According to DFT (LDA), the (110) surface of niobium phosphide (I41md) (d_slab = 4.7 Å) (remark: doubtful: it includes the strain energy of another functional's geometry) has a specific surface energy of 2.44 J/m^2.
According to DFT (LDA), a film with its surfaces parallel to the (110) planes of indium(III) arsenide (roughly 13 angstroms thick) has a theoretical band-gap energy of 0.48 eV.
According to DFT-PBEsol, O_B (site 1 of 2) in ZrAlB4 (Pmmm) (1 of 16 replaced) has a N(E) within ~0.4 eV of EF of 0.201 states/eV per atom.
At the DFT-PBEsol level, the (001) surface of potassium thioantimonate (I-43m) (d_slab = 7.7 Å) shows a theoretical band-gap energy of 2.26 eV.
According to WC, the (001) surface of Pt3Pd2 (C2/m) (d_slab = 13.1 Å) has an electron work function of 4.88 eV.
According to revPBE, the (010) surface of IrMoO5 (Amm2) (d_slab = 3.9 Å) has a N(E) within ~0.2 eV of EF of 0.249 states/eV per atom.
At the PBE+D2 level, scandium(III) chloride (R-3) shows a theoretical maximum gap around the Fermi energy of 3.640 eV and a theoretical energy gap between occupied and unoccupied states of 3.640 eV.
At the DFT-PBE level, ilmenite cadmium metastannate shows a crystal density of 6.810 g/cm3, a mean nearest-neighbour (NN) spacing of 2.119 Å, an a of 5.556 Å and an average distance from Cd to its 6 nearest neighbors of 2.385 Å. As measured, it has a = 5.454, c = 14.968 Å (ilmenite). As measured, CdSnO3 (perovskite type, Pnma) has a density of 7.615 g/cm³ (X-ray cell volume).
At the mBJ level, AlGa3B4N4As4 (P-6m2) shows a hole effective mass (harmonic mean over directions) of 0.221 mₑ.
According to DFT-PBEsol, Ti_Zr in Hf2ZrCN2 (I4/mmm) (1 of 5 replaced) has a N(E) within ~0.4 eV of EF of 0.234 states/eV per atom.
At the DFT-PBEsol level, neutral V_Ge (site 2 of 5) in Ge5Si9 (R3m) (supercell of 42 atoms, under silicon-rich conditions) (remark: doubtful) shows a formation energy of 2.76 eV.
According to PBE+D3(BJ), a sheet of 6R-PbI2 (R-3m) (4 layers) has a cleavage energy of 0.20 J/m^2.
According to DFT-r2SCAN, the (101) surface of ordered Na2S0.5Se0.5 (P4/mmm) (d_slab = 7.7 Å) has an electron affinity of 1.36 eV.
According to DFT (LDA), tellurium (Cmmm) has an average volume per atom of 30.8 Å³/atom. Measurements on Te (P3121) find a volume of 34.00 Å³/atom (diffraction).
According to PBE+D3(BJ), neutral V_P in Au2PbP2 (Cmcm) (pure-element reservoirs, 30-atom supercell) (remark: doubtful: it includes the strain energy of another functional's geometry) has a formation energy of 2.61 eV.
According to PET-MAD-S 1.6 (machine-learned potential), Li2MgSnGe2 (R3m) has a wavenumber of the lowest-lying optical phonon at the Brillouin zone centre (negative if imaginary) of 62.95 1/cm.
According to PET-MAD-S 1.6 (machine-learned potential), Ca3Ag3As2P (P-62m) has an average volume per atom of 20.9 Å³/atom.
At the DFT-PBEsol level, the (100) surface of Co2NiSi6 (I4/mmm) (d_slab = 3.8 Å) shows a N(E) within ~0.2 eV of EF of 0.468 states/eV per atom.
According to MACE-MPA-0 (machine-learned potential), KLiBiNbO6 (R3) (remark: doubtful: the cell and its end members may not have kept one structure) has an energy of mixing ΔE_mix (reference states: Li2BiNbO6 and K2BiNbO6, both in space group R3) of 57.97 meV atom⁻¹.
According to DFT-PBE, ordered Ta0.5Nb0.5N (P-3m1) (at a (0001) biaxial strain of +1.2%) has a N(E) within ~0.4 eV of EF of 0.206 states/eV per atom.
According to PBE+D3(BJ), GaTeCl (Pnnm) has a theoretical lowest direct band-gap energy E_dir of 2.148 eV.
At the DFT-r2SCAN level, neutral V_O (next to 2 Al and 2 Co) in Co3Al2GeO8 (Imm2) (supercell size: 28 atoms) (remark: doubtful) shows a N(E) within ~0.4 eV of EF of 0.141 states/eV per atom and a spin polarization near EF of -12.37 %.
At the DFT (LDA) level, neutral V_Se in thorium oxyselenide (P4/nmm) (supercell size: 24 atoms) (remark: doubtful) shows a total spin magnetic moment of the cell of 0.252 Bohr magnetons and a largest local magnetic moment (spin contribution) of 0.017 Bohr magnetons.
According to DFT-PBE, In substituting for Cd (site 2 of 3) in Mg3Cd3SeTe5 (P3m1) (11.1% In) has an a of 4.597 Å, a c-axis length of 22.58 Å, a mean dopant–neighbour distance over the 4 closest atoms of 2.974 Å and a ΔV_atom/V_atom of 1.014 %.